Computed values

Compound & Symmetry & System & Method & Remark & Result & experimental value \\
\hline
hcp Al & P63/mmc & under uniaxial strain of -1.6% in the [0001] direction & GW (G₀W₀@PBEsol) & - & calculated E_g 0.0 eV & unstrained Al (Fm-3m): band gap = 0 eV (a metal, no gap) \\
ScSe & P63/mmc & - & SevenNet-l3i5 (machine-learned potential) & - & highest Gamma-point phonon wavenumber of the calculated cell 219.6 cm^-1 & - \\
NbPd2 & Cmcm & - & HSE06 & doubtful: it includes the strain energy of another functional's geometry & formation energy per atom -0.5 eV per atom & - \\
HfAu5 & P-62m & - & HISS & - & incompressibility 159 GPa & - \\
rhombohedral WS2 & - & +2.25% shear, axes [11-20] and [0001] & r2SCAN+D3(BJ)+SOC & - & calculated E_g 1.0 eV & unstrained WS2 (3R, R3m): optical gap = 2.07 eV \\
NbCrCo & Imma & at a pressure of 12 GPa & PBEsol & - & average DOS within approximately ±0.2 eV of the Fermi level 1.292 states/eV per atom & - \\
Td-WSe2 & Pmn21 & - & LDA & - & mean atomic volume 20 Å3/atom & WSe2 (P63/mmc): volume = 20.26 Å³/atom (diffraction) \\
HfCu2Al & Fm-3m & in the TiCu2Al lattice & HSE06 & - & wavenumber of the lowest-lying optical phonon at the Brillouin zone centre (negative if imaginary) 171.2 cm^-1 & - \\